DFT results

SevenNet-0+D3(BJ) (machine-learned potential) run on ordered Hf0.25Ti0.75Se2 (P1) (remark: doubtful: it relaxed to a cell whose proportions differ from the given one's by over 8%) finished: formation energy per atom = -1.08 eV/atom
r2SCAN+D3(BJ) run on S (Cmme), P = 4 GPa (remark: without LO-TO splitting) finished: highest Γ-point phonon frequency = 762 cm-1; vs experimental value: S (Fddd) at ambient pressure: highest zone-centre phonon 476.8 cm⁻¹ (vibrational spectroscopy below 20 K)
rVV10 run on SiTe2 (Ibam) (remark: without LO-TO splitting) finished: highest Γ-point phonon frequency = 380 cm-1
HSE06 run on CdYAsSe (R3m) finished: electron effective mass = 0.19 mₑ